First-principles data

formula, symmetry, system, observed, functional, remark, result
Mo1 S1 Se1, "C2/m, no. 12", -, -, PBE+D3(BJ), -, lattice parameter a 25.50 angstrom; b 3.212 angstrom; cell parameter along the c axis 5.551 angstrom; ρ 6.168 g/cm^3; mean NN distance 2.439 angstrom; conventional unit cell angle β 101.4 deg
Nb1 S1 Se3 W1, "P3m1, no. 156", -, -, PBE+D3(BJ), -, lattice parameter a 3.312 angstrom; cell parameter along the c axis 12.52 angstrom; ρ 7.622 g/cm^3; mean NN distance 2.522 angstrom; minimum first-shell distance around Nb 2.573 angstrom; longest center-to-vertex distance in the Nb coordination polyhedron 2.575 angstrom
MnSbO3, C2/m, -, -, PBE+U, -, lattice parameter a 17.72 angstrom; b 8.061 angstrom; cell parameter along the c axis 5.643 angstrom; conventional unit cell angle β 108.0 deg
Cu6SnGe, Pmm2, +1.6% uniaxial strain along [010], -, DFT (PBE), -, lattice parameter a 4.264 angstrom; b 5.627 angstrom; cell parameter along the c axis 4.635 angstrom; ρ 8.550 g/cm^3; mean NN distance 2.630 angstrom; minimum first-shell distance around Ge 2.624 angstrom
B2 Co2 Fe1 Ni1, "Cm, no. 8", under biaxial strain of +2% in the (001) plane, -, DFT (PBE), -, lattice parameter a 7.169 angstrom; b 4.296 angstrom; cell parameter along the c axis 5.019 angstrom; ρ 7.805 g/cm^3; mean NN distance 2.083 angstrom; minimum first-shell distance around Ni 2.165 angstrom
O2 Pt1 S2 Sr2, "Imm2, no. 44", -0.5% [001] uniaxial strain, -, DFT (PBE), -, lattice parameter a 4.132 angstrom; b 4.604 angstrom; cell parameter along the c axis 14.09 angstrom; ρ 5.780 g/cm^3; mean NN distance 2.280 angstrom; minimum first-shell distance around O 2.040 angstrom
Bi2TaSbO8, Cm, -, -, DFT (PBEsol), -, lattice parameter a 14.97 angstrom; b 3.935 angstrom; cell parameter along the c axis 5.537 angstrom; ρ 8.643 g/cm^3; mean NN distance 2.016 angstrom; conventional unit cell angle β 90.43 deg
Na2 O12 Sr1 V4, "P4/nbm, no. 125", -, "a = 10.634, c = 4.962 Å (powder diffraction)", DFT (PBEsol), -, lattice parameter a 10.55 angstrom; cell parameter along the c axis 4.994 angstrom; ρ 3.162 g/cm^3; mean NN distance 1.808 angstrom; minimum first-shell distance around V 1.651 angstrom; longest center-to-vertex distance in the V coordination polyhedron 1.796 angstrom
Al2 Ce1 O6 Pb1, "R32, no. 155", under biaxial strain of -2.4% in the (0001) plane, -, DFT (PBE), -, lattice parameter a 5.273 angstrom; cell parameter along the c axis 13.33 angstrom; ρ 7.717 g/cm^3; mean NN distance 1.991 angstrom; minimum first-shell distance around Ce 2.267 angstrom; longest center-to-vertex distance in the Ce coordination polyhedron 2.267 angstrom
ordered AlP0.5As0.5, "R3m, no. 160", under biaxial strain of -3.6% in the (11-20) plane, -, DFT (PBEsol), -, lattice parameter a 3.863 angstrom; cell parameter along the c axis 18.62 angstrom; ρ 3.211 g/cm^3; mean NN distance 2.343 angstrom; minimum first-shell distance around As 2.385 angstrom; longest center-to-vertex distance in the As coordination polyhedron 2.414 angstrom
Ge1 Ti1 Y1, "P4/nmm, no. 129", under biaxial strain of +2.4% in the (001) plane, "unstrained Ge1 Ti1 Y1 (P4/nmm): a = 4.034, c = 7.6 Å (powder X-ray diffraction)", DFT (PBEsol), -, lattice parameter a 4.108 angstrom; cell parameter along the c axis 7.467 angstrom; ρ 5.520 g/cm^3; mean NN distance 2.825 angstrom; minimum first-shell distance around Ge 2.736 angstrom; longest center-to-vertex distance in the Ge coordination polyhedron 3.096 angstrom
Cd2SeTe, P-6m2, -, -, DFT (PBE), -, lattice parameter a 4.201 angstrom; cell parameter along the c axis 6.948 angstrom; ρ 6.745 g/cm^3; mean NN distance 2.957 angstrom
ordered Sn0.3Ge0.4Si0.3, "Cm, no. 8", -, -, r2SCAN meta-GGA, -, lattice parameter a 7.192 angstrom; b 4.152 angstrom; cell parameter along the c axis 17.18 angstrom; ρ 4.778 g/cm^3; mean NN distance 2.492 angstrom; conventional unit cell angle β 98.02 deg
LiBiHf2O6, I-42m, -, -, DFT (PBEsol), -, lattice parameter a 5.596 angstrom; cell parameter along the c axis 8.178 angstrom; ρ 8.676 g/cm^3; mean NN distance 2.139 angstrom; minimum first-shell distance around Bi 2.398 angstrom; longest center-to-vertex distance in the Bi coordination polyhedron 2.398 angstrom
Nb8AsP7, C2, -, -, DFT (PBE), -, lattice parameter a 4.758 angstrom; b 11.46 angstrom; cell parameter along the c axis 9.508 angstrom; ρ 6.631 g/cm^3; mean NN distance 2.538 angstrom; conventional unit cell angle β 90.19 deg
L12 ScAl3, Pm-3m, -, "a = 4.1 Å (Cu3Au type), density 3.032 g/cm³ (X-ray density)", DFT (PBEsol), -, lattice parameter a 4.074 angstrom; ρ 3.093 g/cm^3; mean NN distance 2.880 angstrom
Ba1 Cs1, "C2/m, no. 12", +0.5% [010] uniaxial strain, -, DFT (PBEsol), -, lattice parameter a 9.418 angstrom; b 28.51 angstrom; cell parameter along the c axis 4.575 angstrom; ρ 2.922 g/cm^3; mean NN distance 4.480 angstrom; minimum first-shell distance around Cs 4.394 angstrom
TiNbN2, P4/mmm, +0.8% uniaxial strain along [001], -, DFT (PBEsol), -, lattice parameter a 3.041 angstrom; cell parameter along the c axis 4.325 angstrom; ρ 7.009 g/cm^3; mean NN distance 2.150 angstrom; minimum first-shell distance around Ti 2.150 angstrom; longest center-to-vertex distance in the Ti coordination polyhedron 2.162 angstrom
Mo1 N3 Nb2, "P-6m2, no. 187", -1.5% [1-100] uniaxial strain, -, r2SCAN meta-GGA, -, lattice parameter a 2.921 angstrom; cell parameter along the c axis 16.69 angstrom; ρ 8.631 g/cm^3; mean NN distance 2.167 angstrom; minimum first-shell distance around Nb 2.185 angstrom; longest center-to-vertex distance in the Nb coordination polyhedron 2.222 angstrom
Hf1 N2 Nb1, "P-6m2, no. 187", -, -, DFT (PBEsol), -, lattice parameter a 3.025 angstrom; cell parameter along the c axis 5.502 angstrom; ρ 11.40 g/cm^3; mean NN distance 2.211 angstrom; minimum first-shell distance around Nb 2.199 angstrom; longest center-to-vertex distance in the Nb coordination polyhedron 2.199 angstrom
In1 Mn1 O3, "P6_3/mmc, no. 194", under biaxial strain of -1.6% in the (0001) plane, -, DFT (PBEsol), not the ground state, lattice parameter a 3.312 angstrom; cell parameter along the c axis 11.92 angstrom; ρ 6.386 g/cm^3; mean NN distance 1.974 angstrom; minimum first-shell distance around O 1.912 angstrom; longest center-to-vertex distance in the O coordination polyhedron 1.933 angstrom
Co4 Rh1, "I4/mmm, no. 139", -, -, DFT (PBEsol), -, lattice parameter a 2.541 angstrom; cell parameter along the c axis 17.25 angstrom; ρ 10.10 g/cm^3; mean NN distance 2.450 angstrom
S5 Ta2, "Cmmm, no. 65", at a pressure of 3 GPa, -, r2SCAN meta-GGA, -, lattice parameter a 4.847 angstrom; b 14.51 angstrom; cell parameter along the c axis 4.709 angstrom; ρ 5.238 g/cm^3; mean NN distance 2.361 angstrom; minimum first-shell distance around S 2.323 angstrom
α-Sr3P2O8, -, -1% [11-20] uniaxial strain, "unstrained Sr3P2O8 (rhombohedral, R-3m): a = 5.389, c = 19.79 Å (hexagonal axes); unstrained Sr3P2O8 (trigonal, R-3m): density 4.53 g/cm³", r2SCAN meta-GGA, -, lattice parameter a 5.396 angstrom; cell parameter along the c axis 19.86 angstrom; ρ 4.537 g/cm^3; mean NN distance 1.758 angstrom; minimum first-shell distance around Sr 2.446 angstrom; longest center-to-vertex distance in the Sr coordination polyhedron 2.757 angstrom